Q: What does r2SCAN+rVV10 give for hexagonal close-packed Rh (at a pressure of 12 GPa) (remark: doubtful)?
A: The ⟨vF⟩ is 4.198 10⁵ m/s.

Task: estimate the DFT (PBEsol) result for C1 Ge5 (P21, monoclinic) (+1.5% [010] uniaxial strain).
Answer: volume 17 A^3/atom

Q: What does AM05 give for Ti4MoCu3 (P4/mmm)?
A: The net spin moment is 0.0 μB per atom.

Q: What does hybrid DFT (HSE06) give for CaLaZn (I4mm)?
A: The density of states N(E) averaged over approximately EF ± 0.2 eV is 0.911 states/eV per atom, the ⟨vF⟩ is 2.613 10⁵ m/s, the shear modulus (VRH average) is 19.97 GPa, the polycrystalline Young's modulus (Hill) is 48.44 GPa, the second-order elastic constant C11 is 51.62 GPa and the second-order elastic constant C12 is 12.87 GPa.

Q: What does PET-MAD-S 1.6 (machine-learned potential) give for PbTiSe3 (P-1)?
A: The ΔEf is -1.0 eV per atom.

Q: What does DFT (PBEsol) give for La2Rh2Ag (P2/m)?
A: The a-axis length is 3.993 Å, the cell length b is 3.852 Å, the unit-cell edge length c is 7.660 Å, the density ρ is 8.627 g cm⁻³, the avg. NN distance rNN is 2.764 Å and the mean nearest-neighbour (NN) distance of silver for a coordination number of 2 is 2.711 Å.

Task: estimate the WC result for Ir2 Ni1 Si3 Ti3 (P-62m, hexagonal).
Answer: density of states N(E) averaged over approximately EF ± 0.2 eV 0.890 states/eV per atom

Q: What does r2SCAN+rVV10 give for HgMn3S2Te2 (R3m) (remark: not the ground state)?
A: The volume is 27 A^3/atom.

Q: What does SevenNet-0 (machine-learned potential) give for Co1 Cu4 Nb1 (F-43m, cubic)?
A: The ΔEf is 0.1 eV per atom.

Task: estimate the DFT (PBEsol) result for Ge1 Ni1 Ti1 (P4/nmm, tetragonal) (remark: doubtful).
Answer: phonon-limited basal-plane resistivity at 300 K 38.93 μΩ·cm, c-axis ρe-ph at 300 K 47.99 μΩ·cm, total EPC strength λ 0.145 and electronic mean free path ℓ at 300 K 8.733 nm

Q: What does PET-MAD-S 1.6+D3(BJ) (machine-learned potential) give for N8 Si5 Zr1 (R-3m, rhombohedral)?
A: The bulk modulus K is 265 GPa.

As measured, F1 K1 (Fm-3m) has a volume of 19.11 Å³/atom (diffraction).
Q: What does DFT (PBEsol) give for F1 K1 (Fm-3m, cubic)?
A: The volume is 19 A^3/atom.

Task: estimate the HSE06+D3 result for CuAu-ordered CuAlSe2 (P-4m2) (+1.6% uniaxial strain along [110]).
Answer: ⟨ε⊥⟩ -0.579 %

Q: What does hybrid DFT (HSE06) give for Be1 S3 Zn2 (P3m1, trigonal)?
A: The theoretical Eg^dir is 4.018 eV and the hole effective mass (harmonic mean over directions) is 0.453 m_0.

Q: What does MACE-MPA-0 (machine-learned potential) give for TiAl5Mo3Ni3 (Cmm2)?
A: The volume is 14 A^3/atom.

Q: What does TASK give for H1 O3 Sc1 Sr2 (I4mm, tetragonal)?
A: The theoretical Eg^dir is 5.743 eV.